Calculated properties

DFT (r2SCAN) predicts that tetragonal Re2OsRh2Al4 in I4/mmm has a mean atomic volume of 13.6 A^3/atom.
DFT (r2SCAN) gives monoclinic Ba3Ti2O6(O2) in Cm a mean atomic volume of 14.6 A^3/atom.
DFT (r2SCAN) gives tetragonal CsAgCl3 in I4/mcm a mean atomic volume of 27.8 A^3/atom. In the lab, CsAgCl3 (I4/mmm) shows a volume of 28.23 Å³/atom (diffraction).
DFT (r2SCAN) gives orthorhombic LiYSF2 in Cmcm a mean atomic volume of 14.4 A^3/atom.
DFT (r2SCAN) predicts that Li2PrPb6 in F-43m has a mean atomic volume of 28.4 A^3/atom.
r²SCAN+rVV10 predicts that monoclinic CsCoCl4 in P21/c has a mean atomic volume of 25.5 A^3/atom.
DFT (r2SCAN) gives OsBeSi in Pnma a mean atomic volume of 11.4 A^3/atom.
r²SCAN+rVV10 gives ZnIn2S4 in I-42d a mean atomic volume of 22.5 A^3/atom. When ZnIn2S4 (R3m) is measured, the volume is 22.65 Å³/atom (diffraction).
r²SCAN+rVV10 predicts that Si2H4O(OH)Cl in P1 has a mean atomic volume of 14.1 A^3/atom.
DFT-PBE predicts that Cs2Mn3Te4 in Ibam has a mean atomic volume of 35.4 A^3/atom. Measurements on Cs2Mn3Te4 (Ibam) find a volume of 35.18 Å³/atom (108 K, diffraction).
DFT (r2SCAN) gives rhombohedral Mn2Cr4SeS7 in R3m a mean atomic volume of 18.8 A^3/atom.
DFT (r2SCAN) predicts that tetragonal RbLu(O2)2 in I-42d has a mean atomic volume of 15.6 A^3/atom.